CaYIrRh3 (R3m) by vdW-DF-cx -> V/N 17.4 Å³ per atom
Ta5Rh (P4/mmm), (001)-plane biaxial strain: +2% by PET-OMat-S (machine-learned potential) -> V/N 17.8 Å³ per atom
Sc3Ru2Cd (P4/mmm) by SG4 -> V/N 17.8 Å³ per atom
Lu2TaNbO8 (I-4) by AM05 -> V/N 11.8 Å³ per atom
ZrTe2 (zirconium ditelluride) (C2/m) by DFT-LDA -> V/N 28.1 Å³ per atom
Ti6GaAs2 (P-62m) by PET-OMat-S (machine-learned potential) -> V/N 16.4 Å³ per atom
h-BN-type magnesia, pressurized to 4 GPa by rigid-ion Morse (force field) -> V/N 11.0 Å³ per atom; vs measured: MgO (Fm-3m) at ambient pressure: volume = 9.34 Å³/atom (300 K, diffraction)
TaNb5As2P4 (Imm2), (001)-plane biaxial strain: -3% by PET-OMAD-S (machine-learned potential) -> V/N 15.7 Å³ per atom
WPd2Ag (P4/mmm), (001)-plane biaxial strain: -0.75% by rMS-RPBEl -> V/N 15.4 Å³ per atom
In2Al2P3Sb (R3m) by mBEEF -> V/N 25.1 Å³ per atom
Mg2Ge2PAs3 (C2) by r2SCAN meta-GGA -> V/N 24.0 Å³ per atom
zincblende boron nitride, uniaxial [111] strain of +3.6% by r2SCAN meta-GGA -> V/N 6.1 Å³ per atom; vs measured: unstrained BN (F-43m): volume = 5.91 Å³/atom (diffraction)
Nb4Rh4Sn3Sb (P-43m), (111)-plane biaxial strain: +1% by PET-OMat-S (machine-learned potential) -> V/N 20.1 Å³ per atom
Mg8SeSTe6 (Pm) by TPSS -> V/N 31.7 Å³ per atom
La3Te2S (P-3m1) by r²SCAN+SOC -> V/N 31.2 Å³ per atom
β-gallium(II) selenide (P63/mmc), pressurized to 0.5 GPa by vdW-DF2 -> V/N 27.6 Å³ per atom; vs measured: GaSe (P63/mmc) at ambient pressure: volume = 24.24 Å³/atom (diffraction)